{"formula": "C54-titanium disilicide", "xc": "r2SCAN", "lattice constant a [Å]": 4.776, "lattice constant b [Å]": 8.226, "lattice constant c [Å]": 8.527, "experiment": "a = 4.8, b = 8.27, c = 8.55 Å (quoted from Rosenkranz and Frommeyer, on the paper's own axes)"}
{"formula": "AsCu₃S₄", "sg": "#215", "xc": "r2SCAN", "lattice constant a [Å]": 5.262}
{"formula": "CaCl₃In", "sg": "#63", "xc": "r2SCAN+rVV10", "lattice constant a [Å]": 4.033, "lattice constant b [Å]": 13.26, "lattice constant c [Å]": 10.33}
{"formula": "Al₂GaN₃", "sg": "#157", "case": "P-for-N substitution (P(N)) (next to 2 Al and 2 Ga), on 1 of 18 sublattice sites", "xc": "r2SCAN", "lattice constant a [Å]": 5.486, "lattice constant c [Å]": 5.134, "mean distance from the doped site to its 4 nearest neighbours [Å]": 2.194, "change in volume per atom [%]": 3.982}
{"formula": "MnRh₄Sb₃Sr₂", "sg": "#115", "xc": "r2SCAN", "remark": "not the ground state", "lattice constant a [Å]": 4.392, "lattice constant c [Å]": 11.02}
{"formula": "Ag5Pb2O6", "sg": "P-31m", "xc": "r2SCAN", "lattice constant a [Å]": 5.946, "lattice constant c [Å]": 6.468, "experiment": "a = 5.932, c = 6.41 Å (diffraction)"}
{"formula": "Ca2Co3O8", "sg": "C2/m", "case": "Cl substituting for O (site 1 of 3), 1 in 16", "xc": "r2SCAN", "lattice constant a [Å]": 10.82, "lattice constant b [Å]": 5.808, "lattice constant c [Å]": 4.952, "mean distance from the doped site to its 3 nearest neighbours [Å]": 2.316, "change in volume per atom [%]": 3.432}
{"formula": "B11 AgTi", "case": "Sn-for-Ag substitution (Sn(Ag)), on 1 of 16 sublattice sites", "xc": "r2SCAN", "lattice constant a [Å]": 2.914, "lattice constant c [Å]": 8.146, "mean distance from the doped site to its 12 nearest neighbours [Å]": 2.956, "change in volume per atom [%]": 0.945}
{"formula": "LiZrNiIn", "sg": "F-43m", "case": "Pt substituting for Ni, 1 in 8", "xc": "r2SCAN", "lattice constant a [Å]": 6.341, "mean distance from the doped site to its 8 nearest neighbours [Å]": 2.803, "change in volume per atom [%]": 1.285}
{"formula": "C₃GaTa₄", "sg": "#194", "case": "Si-for-Ga substitution (Si(Ga)), 25% Si substitution", "xc": "r2SCAN", "lattice constant a [Å]": 3.146, "lattice constant c [Å]": 23.54, "mean distance from the doped site to its 12 nearest neighbours [Å]": 2.898, "change in volume per atom [%]": -0.550}
{"formula": "CaIn₉Y₂", "sg": "#123", "case": "Sn-for-In substitution (Sn(In)) (site 1 of 4), on 1 of 18 sublattice sites", "xc": "r2SCAN", "lattice constant a [Å]": 4.635, "lattice constant c [Å]": 13.91, "mean distance from the doped site to its 12 nearest neighbours [Å]": 3.299, "change in volume per atom [%]": 0.294}
{"formula": "Al₂InN₄Y", "sg": "#156", "case": "O-for-N substitution (O(N)) (next to 3 In and 1 Y), doped with 6.25% oxygen, biaxially strained by +3% in the ordered crystal's own (0001) plane", "xc": "PBEsol", "lattice constant a [Å]": 3.472, "lattice constant c [Å]": 10.66, "mean distance from the doped site to its 4 nearest neighbours [Å]": 2.220, "change in volume per atom [%]": 0.487}